Formula & Space group & Method & Mean atomic volume [A^3/atom] & expt. \\
\hline
Li$_2$GeO$_3$ (lithium metagermanate) & C2/m, no. 12 & PBE0 & 8.3 & Li2GeO3 (Cmc21): volume = 10.66 Å³/atom (diffraction) \\
CeNiGa$_2$ & Cmcm, no. 63 & DFT-r2SCAN & 18.6 & - \\
NaHoCl$_4$ & P-1, no. 2 & r²SCAN+rVV10 & 24.1 & - \\
CaMgS$_2$ & R-3m, no. 166 & DFT-r2SCAN & 20.2 & - \\
YBeGe & P63/mmc & r²SCAN+rVV10 & 17.8 & - \\
ThB & Fm-3m, no. 225 & r²SCAN+rVV10 & 20.8 & - \\
SrO$_2$ (strontium peroxide) & I4/mmm, no. 139 & r²SCAN+rVV10 & 13.7 & volume = 13.76 Å³/atom (diffraction) \\
cubic LiRhO$_2$ & - & DFT-r2SCAN & 9.5 & - \\
Na$_3$ScBr$_6$ & R3, no. 146 & r²SCAN+rVV10 & 28.3 & Na3ScBr6 (P-31c): volume = 29.78 Å³/atom (diffraction) \\
Hg$_2$P$_3$Cl & C2/c, no. 15 & r²SCAN+rVV10 & 21.9 & - \\
ordered In$_{0.5}$Ga$_{0.5}$BO$_3$ & R-3, no. 148 & r²SCAN+rVV10 & 9.4 & - \\
RbI$_2$ & P2$_1$/c, no. 14 & r²SCAN+rVV10 & 49.1 & - \\